Calculated properties

When monoclinic Al2Si2O7 (space group C2/m, no. 12) is calculated with DFT-PBEsol (remark: without LO-TO splitting), the highest zone-center phonon frequency is 1220 cm-1.
When ScZn2 (space group P-3m1) is calculated with r2SCAN+SOC, the density of states within about 0.2 eV of the Fermi level is 0.518 states/eV per atom.
When hexagonal TaTi2C (space group P63/mmc, no. 194) is calculated with DFT (r2SCAN), the density is 8.386 g/cm³, the mean distance to the nearest neighbour is 2.329 Å, the lattice constant a is 2.998 Å, the lattice constant c is 14.69 Å and the mean distance from the Ti site to its 3 nearest neighbours is 2.106 Å.
When IrPt3 (space group P4/mmm) is calculated with mBEEF, the volume is 14.4 Å³/atom.
We ran PBEsol+D3(BJ)+SOC on SrAc2S2H4 (space group I4/mmm) and found that its mean electron effective mass is 0.76 m_e.
We ran DFT (LDA) on trigonal HfSnS4 (space group P-3m1, no. 164) and found that its calculated band gap is 0.65 eV.
When trigonal In2AlP2As (space group P3m1, no. 156) (-3% biaxial strain parallel to (0001)) is calculated with GFN1-xTB (tight binding), the energy relative to the unstrained cell is 17.34 meV/atom and the mean in-plane stress, positive in tension is -3.850 GPa.
Measurements on unstrained Mn2FeGa (tetragonal Heusler (D0_22-type), I4/mmm) find a saturation moment per atom of 0.1775 μB (5 K, magnetometry). We ran PBEsol+SOC on cubic Mn2FeGa (space group F-43m, no. 216) (-1% biaxial strain parallel to (001)) and found that its net magnetic moment is 1.50 μB/atom.
We ran hybrid DFT (HSE06) on Ta2HfC2Si (space group I4mm) (remark: without LO-TO splitting) and found that its highest zone-center phonon frequency is 645 cm-1.
When rhombohedral Cu4Ni2Sn3Sb3 (space group R32, no. 155) (+3% biaxial strain parallel to (11-20)) is calculated with DFT (r2SCAN), the density of states within about 0.4 eV of the Fermi level is 0.398 states/eV per atom and the mean in-plane stress, positive in tension is 3.819 GPa.
We ran DFT-PBEsol on rhombohedral Cd3ZnSTe3 (space group R3m, no. 160) (+3% biaxial strain parallel to (11-20)) (remark: without LO-TO splitting) and found that its highest zone-center phonon frequency is 252 cm-1.
When trigonal MnPt2Ni9 (space group P-3m1, no. 164) is calculated with PBEsol+SOC (remark: doubtful: it includes the strain energy of another functional's geometry), the energy of mixing from MnNi3 and PtNi3 in the Pm-3m structure is 6.464 meV/atom.
We ran DFT (r2SCAN) on monoclinic In4Br3Cl (space group Cm, no. 8) and found that its formation energy is -0.88 eV/atom.
We ran hybrid DFT (HSE06) on SrRh2P2 (space group P3221) and found that its formation energy is -1.18 eV/atom.
We ran MACE-MPA-0+D3(BJ) (machine-learned potential) on AgBO2 (space group C2/c) and found that its lowest optical phonon at the zone centre (negative if imaginary) is 79.22 cm⁻¹.
We ran DFT-PBEsol on orthorhombic Al5PAs2Sb2 (space group Imm2, no. 44) and found that its longitudinal speed of sound in a polycrystal is 5.487 km/s, its transverse speed of sound in a polycrystal is 3.075 km/s and its elastic Debye temperature is 350.1 K.
When tetragonal InSn (space group P4/mmm, no. 123) (uniaxial strain ∥ [100]: +2%) is calculated with DFT (r2SCAN) (remark: doubtful: the k-mesh, or the interpolation on it, may be too coarse), the volume is 27.2 Å³/atom.
When rhombohedral Sn3Si5 (space group R3m, no. 160) (at 8 GPa) is calculated with HSEsol, the calculated band gap is 0.50 eV.
When tetragonal NbCdGa2 (space group P4/mmm, no. 123) (lattice parameters set to HfCdGa2 values) is calculated with MS-PBEl, the density of states within about 0.2 eV of the Fermi level is 0.580 states/eV per atom and the mean Fermi velocity is 4.718 10⁵ m/s.
When RhPtAl2 (space group Pmmm) is calculated with mBEEF, the volume is 13.5 Å³/atom.
We ran SevenNet-0 (machine-learned potential) on tetragonal CaY2InS (space group P4/mmm, no. 123) and found that its lowest optical phonon at the zone centre (negative if imaginary) is 51.16 cm⁻¹.
We ran DFT (LDA) on tetragonal LiAgAl2Se4 (space group I-4, no. 82) and found that its calculated band gap is 2.03 eV.
We ran PET-MAD-S 1.6+D3(BJ) (machine-learned potential) on trigonal Hf2PtS5Se (space group P3m1, no. 156) (uniaxial strain ∥ [1-100]: +2%) and found that its energy relative to the unstrained cell is 3.581 meV/atom and its uniaxial stress, positive in tension is 2.714 GPa.
We ran DFT (r2SCAN) on monoclinic Ba4Tl3InP4 (space group Cm, no. 8) and found that its density is 6.013 g/cm³, its mean distance to the nearest neighbour is 2.958 Å, its lattice constant a is 23.30 Å, its lattice constant b is 4.510 Å, its lattice constant c is 7.816 Å and its β of the conventional cell is 109.6 °.